DFT results

Compound  Space group  Case  measured  Method  Remark  Result
MgPbSe<sub>2</sub>  P4/mmm  -  -  DFT (PBE)  -  density of electronic states g(E) within roughly 0.4 eV on either side of the Fermi level 0.041 states/eV per atom
A15 Nb<sub>3</sub>Sn  Pm-3n  -  -  MS2  -  density of electronic states g(E) within roughly 0.4 eV on either side of the Fermi level 1.138 states/eV per atom
rock-salt TaC  Fm-3m  -  -  WC  doubtful  density of electronic states g(E) within roughly 0.4 eV on either side of the Fermi level 0.308 states/eV per atom
ordered Hf<sub>0.75</sub>Ti<sub>0.25</sub>N  Pm-3m  -  -  DFT (PBEsol)  -  density of electronic states g(E) within roughly 0.4 eV on either side of the Fermi level 0.364 states/eV per atom; shear modulus (VRH average) 177.2 GPa; polycrystalline Young's modulus (Hill) 442.0 GPa; largest normal-mode wavenumber at the simulation cell's Brillouin-zone center 549.4 cm^-1; ΔH<sub>mix</sub> relative to TiN (Fm-3m) and HfN (Fm-3m) 17.43 meV/atom; VRH Poisson's ratio 0.247
D022 TaAl<sub>3</sub>  I4/mmm  -  -  RPBE  -  density of electronic states g(E) within roughly 0.4 eV on either side of the Fermi level 0.198 states/eV per atom
hcp Zn  P6<sub>3</sub>/mmc  -  -  revTPSS  -  density of electronic states g(E) within roughly 0.4 eV on either side of the Fermi level 0.223 states/eV per atom
CdPb  P4/mmm  -  -  DFT (r2SCAN)  -  density of electronic states g(E) within roughly 0.4 eV on either side of the Fermi level 0.394 states/eV per atom
L12-ordered AgAu<sub>3</sub>  -  -  -  SCAN  -  density of electronic states g(E) within roughly 0.4 eV on either side of the Fermi level 0.259 states/eV per atom
LaZn  R-3m  -  -  DFT (LDA)  -  density of electronic states g(E) within roughly 0.4 eV on either side of the Fermi level 0.990 states/eV per atom
AlB2-type TaB2  P6/mmm  -  shear modulus 228 GPa (powder), Young's modulus 550 GPa  DFT (PBEsol)  -  density of electronic states g(E) within roughly 0.4 eV on either side of the Fermi level 0.319 states/eV per atom; shear modulus (VRH average) 213.2 GPa; polycrystalline Young's modulus (Hill) 523.3 GPa; single-crystal elastic constant C11 628.4 GPa; single-crystal elastic constant C12 147.4 GPa; single-crystal elastic constant C13 212.3 GPa
rocksalt TiC  Fm-3m  -  -  WC  -  density of electronic states g(E) within roughly 0.4 eV on either side of the Fermi level 0.163 states/eV per atom
β-Sn  I41/amd  -  -  DFT (LDA)  -  density of electronic states g(E) within roughly 0.4 eV on either side of the Fermi level 0.465 states/eV per atom
ZrTaC<sub>2</sub>  P4/mmm  -  -  DFT (PBE)  doubtful  density of electronic states g(E) within roughly 0.4 eV on either side of the Fermi level 0.289 states/eV per atom; ΔH<sub>mix</sub> relative to ZrC (Fm-3m) and TaC (Fm-3m) -9.024 meV/atom
AlB2-type TiB2  P6/mmm  -  -  DFT (LDA)  -  density of electronic states g(E) within roughly 0.4 eV on either side of the Fermi level 0.124 states/eV per atom
B1 CdO  -  -  -  PBE+D3(BJ)  doubtful  density of electronic states g(E) within roughly 0.4 eV on either side of the Fermi level 0.047 states/eV per atom
rock-salt ScSb  Fm-3m  -  -  DFT (PBEsol)  -  density of electronic states g(E) within roughly 0.4 eV on either side of the Fermi level 0.219 states/eV per atom; shear modulus (VRH average) 37.67 GPa; polycrystalline Young's modulus (Hill) 96.19 GPa; single-crystal elastic constant C11 167.9 GPa; single-crystal elastic constant C12 23.82 GPa; single-crystal elastic constant C44 23.65 GPa
Pd  Fm-3m  -  -  r2SCAN+rVV10  doubtful  density of electronic states g(E) within roughly 0.4 eV on either side of the Fermi level 1.566 states/eV per atom
AlIn  P4/mmm  -  -  DFT (PBE)  -  density of electronic states g(E) within roughly 0.4 eV on either side of the Fermi level 0.439 states/eV per atom
ordered Mo<sub>0.5</sub>W<sub>0.5</sub>C  Pmc2<sub>1</sub>  2 + 2 superlattice  -  DFT (LDA)  -  density of electronic states g(E) within roughly 0.4 eV on either side of the Fermi level 0.191 states/eV per atom
NbIn<sub>3</sub>  Fm-3m  -  -  DFT (PBEsol)  -  density of electronic states g(E) within roughly 0.4 eV on either side of the Fermi level 1.264 states/eV per atom; largest normal-mode wavenumber at the simulation cell's Brillouin-zone center 120.1 cm^-1
ZrNi2Si2  Fmmm  -  -  DFT (PBEsol)  -  density of electronic states g(E) within roughly 0.4 eV on either side of the Fermi level 0.606 states/eV per atom; shear modulus (VRH average) 88.74 GPa; polycrystalline Young's modulus (Hill) 229.5 GPa; largest normal-mode wavenumber at the simulation cell's Brillouin-zone center 498.8 cm^-1; VRH Poisson's ratio 0.293; isotropic aggregate V<sub>P</sub> 6.804 km/s
TaTiC<sub>2</sub>  P4/mmm  1 + 1 superlattice  -  DFT (PBE)  doubtful  density of electronic states g(E) within roughly 0.4 eV on either side of the Fermi level 0.298 states/eV per atom
body-centered cubic Nb  -  -  -  DFT (PBE)  doubtful  density of electronic states g(E) within roughly 0.4 eV on either side of the Fermi level 1.409 states/eV per atom
La3Cd2Hg  P-3m1  -  -  DFT (LDA)  -  density of electronic states g(E) within roughly 0.4 eV on either side of the Fermi level 1.067 states/eV per atom